r2SCAN+rVV10 gives Ti2Ta2Ru2Co3Ni3 [R3m] (SL with (m, n) = (1, 1)) a calculated band gap Eg of 0.0 eV.
DFT-r2SCAN gives CsRbAg2Cd2Se4 [P-4m2] (SL with (m, n) = (1, 1)) a hole effective mass (harmonic mean over directions) of 1.104 m_e.
DFT-HSE06 gives MoCoIr2 [P4/mmm] a heat of formation of 0.0 eV/atom.
DFT (LDA) gives zincblende gallium nitride [F-43m] a low-frequency dielectric constant of 10. Measurements on it find a static permittivity of 9.3 (zincblende).
PBEsol+DMFT predicts that Fe2Pd3Au [Cmmm] has a calculated band gap Eg of 0.0 eV.
DFT-r2SCAN predicts that inverse perovskite Sc3InN has a D(E) averaged from about 0.4 eV below to about 0.4 eV above EF of 0.455 states/eV per atom.
MACE-MPA-0 (machine-learned potential) predicts that Sr2VO3 [P-3m1] (remark: not the ground state) has a volume of 15 Å3/atom.
DFT-PBEsol gives Ti2Fe3Pt3 [Pmmm] (remark: doubtful) a heat of formation of -0.6 eV/atom.
DFT-PBEsol predicts that Au2NiGa [I4/mmm] has a heat of formation of -0.1 eV/atom.
r2SCAN+D3(BJ)-ATM predicts that fluorite-type tin dioxide has a volume of 11 Å3/atom. Experiment gives SnO2 (P42/mnm) a volume of 11.92 Å³/atom (diffraction).
DFT-PBEsol predicts that Pd4Si [Cmmm] has a heat of formation of -0.5 eV/atom.
DFT-r2SCAN predicts that CsRbC2N2 [Pm] (SL with (m, n) = (1, 1)) has a heat of formation of -0.4 eV/atom.
DFT (LDA) predicts that Y2TaNbO8 [P2/c] (SL with (m, n) = (2, 2)) (remark: doubtful: it includes the strain energy of another functional's geometry) has a heat of formation of -3.7 eV/atom.
LAK gives Cu3Au-type NbIr3 (remark: doubtful: it includes the strain energy of another functional's geometry) a heat of formation of -0.7 eV/atom.
DFT (LDA) predicts that rocksalt titanium nitride [Fm-3m] has a D(E) averaged from about 0.4 eV below to about 0.4 eV above EF of 0.422 states/eV per atom.
DFT-r2SCAN predicts that Y2PdAg [Fm-3m] has a heat of formation of -0.6 eV/atom.
HLE17 predicts that MnCrS4 [P-6m2] (SL with (m, n) = (1, 1)) has a net spin moment of 0.8 μB/atom.
PET-MAD-S 1.6 (machine-learned potential) predicts that Ti2MgZnGa2 [P-6m2] (1 + 1 superlattice) has an arithmetic mean of the Voigt and Reuss shear moduli of 60.10 GPa, an isotropic Young's modulus in the Voigt–Reuss–Hill (VRH) scheme of 148.3 GPa, a frequency of the highest optical mode at Γ in the computed cell of 377.2 1/cm, a Poisson's ratio from the Hill-averaged bulk and shear moduli of 0.234, a longitudinal wave velocity of the polycrystalline aggregate of 5.565 km s⁻¹ and a S-wave velocity of the polycrystalline material of 3.280 km s⁻¹.
DFT-PBEsol predicts that Y2CS [R3m] has a heat of formation of -1.3 eV/atom.
PET-OMat-S (machine-learned potential) gives MnCoFe2 [P4/mmm] (SL with (m, n) = (1, 1)) a heat of formation of 0.0 eV/atom.
vdW-DF-C09 predicts that Cu3Sn [I4/mmm] has a volume of 14 Å3/atom. In the lab, Cu3Sn (Cmcm) shows a volume of 14.29 Å³/atom (293 K, diffraction).
DFT-PBEsol predicts that Ba2OTe [P4/nmm] has a heat of formation of -2.3 eV/atom.
HSE12s predicts that ScInTeSe [Pm] (1 + 1 superlattice) has a calculated band gap Eg of 0.6 eV.
DFT-PBEsol predicts that Sb2As5P5 [Pc] (SL with (m, n) = (2, 2)) has a calculated band gap Eg of 0.0 eV.
HSE03 gives a two-dimensional (2D) nanosheet of Sb2SSe2 (two monolayers in the same orientation, selenium above selenium) an ionization energy of 5.5 eV.
DFT-PBEsol gives Hf4CuZnGa2 [R-3m] a heat of formation of -0.3 eV/atom.
DFT-HSE06 predicts that Nb6GeSb [Pm-3] (SL with (m, n) = (1, 1)) has a heat of formation of -0.4 eV/atom.
DFT-r2SCAN gives Ca2MoWO8 [I-4] (1 + 1 superlattice) (remark: doubtful) a hole effective mass (harmonic mean over directions) of 2.163 m_e.
r2SCAN+rVV10 predicts that TiNiPt2AlGa [Pmm2] (SL with (m, n) = (2, 2)) (remark: doubtful: it includes the strain energy of another functional's geometry) has a heat of formation of -0.7 eV/atom.
HSE06+D3 predicts that a two-dimensional (2D) nanosheet of VSe2H (bilayer, 0° twist, Se atop V) has an ionization energy of 5.9 eV.
mBEEF gives Cr3Fe3N2 [P312] (SL with (m, n) = (2, 2)) (remark: doubtful: it includes the strain energy of another functional's geometry) a heat of formation of 0.1 eV/atom.
DFT-r2SCAN gives TiAg [Pmma] a volume of 17 Å3/atom. In the lab, TiAg (P4/mmm) shows a volume of 17.17 Å³/atom (diffraction).